Simulation summary

With DFT (r2SCAN), we obtain for a neutral Zr-on-Nb antisite defect (Zr_Nb) in NbZrO₄ (space group P4̄m2, tetragonal) (24 atoms/cell) an electronic DOS in a window of about ±0.4 eV centered on the Fermi energy of 0.408 states/eV per atom.
With DFT (r2SCAN), we obtain for GaAl2Sb3 (space group Imm2) (remark: doubtful: it includes the strain energy of another functional's geometry) a formation energy from the elements of -0.24 eV atom⁻¹.
Calculations on a neutral Ti-on-Pb antisite (site 2 of 2) in Pb2SnTiO6 (space group R3m) (30-atom cell, from the pure elements) with DFT (PBEsol) yield a formation energy of -0.53 eV.
With DFT-LDA, we obtain for Cd₅Mg₃S₈ (space group Pm, monoclinic) a hole effective mass mh* harmonically averaged over directions of 0.451 m_0.
Calculations on a C-on-N substitution (C_N) (site 2 of 2) in Sc₂AlN₃ (space group Immm, orthorhombic) (dopant: C, 6.67%) with AM05 (remark: doubtful) yield a net spin magnetic moment per cell of 0.000 Bohr magnetons and a largest atomic spin magnetic moment of 0.000 Bohr magnetons.
Calculations on a Sb-on-Ge substitution (Sb_Ge) in Si₇Ge (space group R3, rhombohedral) (1-in-4 replacement) with DFT-LDA yield an electronic DOS in a window of about ±0.4 eV centered on the Fermi energy of 0.180 states/eV per atom.
Calculations on the (0001) surface plane of indium metal (space group P6₃/mmc, hexagonal) (slab thickness = 5.4 Å) with DFT (PBEsol) yield a theoretical band gap Eg of 0.00 eV. In the lab, bulk In (I4/mmm) shows a band gap of 0 eV (a metal, no gap).
Calculations on MnCoB4 (space group Pmm2) with PET-OMat-S (machine-learned potential) yield a volume of 7.7 Å3/atom.
Calculations on the (100) surface plane of ZrHfSe₄ (space group I4̄m2, tetragonal) (slab thickness = 7.9 Å) with DFT (PBE) (remark: doubtful: the cell's symmetry or starting geometry may have kept it from a lower structure) yield a conduction band minimum below the vacuum level of 5.03 eV.
With DFT (PBEsol), we obtain for a Zn-on-Al substitution (Zn_Al) (site 1 of 3) in Al₃InAs₄ (space group Cm, monoclinic) (dopant: Zn, 16.7%) a lattice parameter a of 13.57 angstrom, a cell parameter along the b axis of 4.056 angstrom, a unit-cell edge length c of 7.073 angstrom, a ⟨dNN⟩ (dopant site, 4-fold coordination) of 2.446 angstrom and a volume change per atom of -0.597 %.
With DFT (PBEsol), we obtain for MgLi₅ (space group P6̄m2, hexagonal) a volume of 20.6 Å3/atom.
Calculations on the (112̄0) surface plane of Pb₂SSe (space group P3m1, trigonal) (slab thickness = 10.1 Å) with HSE06@PBE yield a theoretical band gap Eg of 1.98 eV. In experiments on bulk PbS0.5Se0.5 (alloy, Fm-3m), the band gap is 0.33 eV (300 K).
With DFT (PBEsol), we obtain for a Mg-on-Cd substitution (Mg_Cd) in Sn₂CdAu (space group P3̄m1, trigonal) (1-in-9 replacement) a lattice parameter a of 4.488 angstrom, a unit-cell edge length c of 5.587 angstrom, a ⟨dNN⟩ (dopant site, 8-fold coordination) of 2.982 angstrom and a volume change per atom of -0.261 %.
With DFT (r2SCAN), we obtain for coloradoite (mercuric telluride) a formation energy from the elements of -0.19 eV atom⁻¹. As measured, HgTe (F-43m) has a formation enthalpy of -0.176 eV/atom (298 K).
Calculations on a Sb-on-Te substitution (Sb_Te) (site 3 of 4) in MoSeTe (space group Pm, monoclinic) (dopant: Sb, 12.5%) with r²SCAN+D3(BJ) yield an electronic DOS in a window of about ±0.4 eV centered on the Fermi energy of 0.356 states/eV per atom.
With DFT (r2SCAN), we obtain for Cr₂ThB₆ (space group Immm, orthorhombic) a lattice parameter a of 3.106 angstrom, a cell parameter along the b axis of 6.554 angstrom and a unit-cell edge length c of 8.341 angstrom. Experimentally, it has a = 3.158, b = 6.591, c = 8.364 Å (diffraction, on the paper's own axes).